Calculated properties

| Crystal | Space group | System | Theory | Remark | Result | measured |
|---|---|---|---|---|---|---|
| BaCaMgP2 | P3m1 | - | r2SCAN meta-GGA | - | average volume per atom 28.1 Å³/atom | - |
| LuTaO4 | P2/c | - | r2SCAN meta-GGA | - | maximum directional lattice thermal conductivity at 300 K from the Boltzmann transport equation with r2SCAN 6.03 W/mK | - |
| tetragonal La₈Ir₄Pd | I4/mcm, tetragonal | - | r2SCAN meta-GGA | - | average volume per atom 27.1 Å³/atom | - |
| KRu4O8 | I4/m | compare: elements | RPBE | - | GGA-RPBE atomic volume 12.43 Å³/atom; RPBE formation energy -0.915 eV/atom; highest RPBE on-site magnetic moment 0.00 μ_B | volume 11.72 Å³/atom (diffraction) |
| tetragonal Ti₄ZnGa₅ | P4/m, tetragonal | - | r2SCAN meta-GGA | - | ρ 6.51 g/cm^3; energy above the convex hull of competing phases 24 meV per atom; atomization energy per atom 3.91 eV/atom; DOS(EF) 0.53 per eV per atom | - |
| L12 TiIr3 | Pm-3m | - | r2SCAN meta-GGA | - | ρ 18.17 g/cm^3; energy above the convex hull of competing phases -109 meV per atom; atomization energy per atom 7.27 eV/atom; DOS(EF) 0.67 per eV per atom | - |
| LiSiB | P63mc | - | r2SCAN+rVV10 | - | ρ 2.46 g/cm^3; energy above the convex hull of competing phases 100 meV per atom; atomization energy per atom 4.36 eV/atom | - |
| zircon-type HfSiO₄ | - | temperature: 300, grain: 20, mass of: Hf, mass: 28.1 | Boltzmann equation in the hybrid HSE06, with Hf's mass set to 28.1 | - | relative coherence contribution to the lattice thermal conductivity at 300 K (BTE, HSE06, mass of one element modified) 2.53 %; relative contribution of four-phonon processes to the scattering of heat-carrying modes at 300 K, from the HSE06 Boltzmann transport equation with the atomic mass of one element modified 4.0 %; phonon mean free path at 50% cumulative lattice thermal conductivity at 300 K (BTE, HSE06, one element's mass changed) 52.5 nm; HSE06 phonon BTE thermal conductivity in the a direction at 300 K with a modified mass for one atomic species 28.92 W/mK; b-axis lattice thermal conductivity κ_lat at 300 K with mass substitution on one element (HSE06, phonon BTE) 28.92 W/mK; c-axis κL at 300 K (HSE06, phonon BTE, one element's mass modified) 37.13 W/mK | - |
| HfGeO4 | I41/amd | - | r2SCAN meta-GGA | - | G 95.5 GPa; Young's modulus (Y) 251 GPa | - |
| t-LaNbO₄ | - | - | r2SCAN meta-GGA | - | maximum directional lattice thermal conductivity at 300 K from the Boltzmann transport equation with r2SCAN 3.48 W/mK | - |
| trigonal GdGaCl | P3̄m1, trigonal | - | Boltzmann equation in r2SCAN+rVV10 | without scattering by electrons or spins | ratio of κL in the most conductive direction to that in the least conductive at 300 K (Boltzmann transport, r²SCAN) 9.99; lowest principal lattice thermal conductivity at 300 K from the phonon Boltzmann equation with r2SCAN force constants 0.91 W/mK; mean phonon thermal conductivity κph at 300 K calculated using r2SCAN with van der Waals corrections 6.37 W/mK | - |
| tetragonal scheelite BiVO₄ | I4₁/a, tetragonal | (114) surface | r2SCAN meta-GGA | perhaps lowered by a distortion | surface energy σ 0.49 J m-2 | - |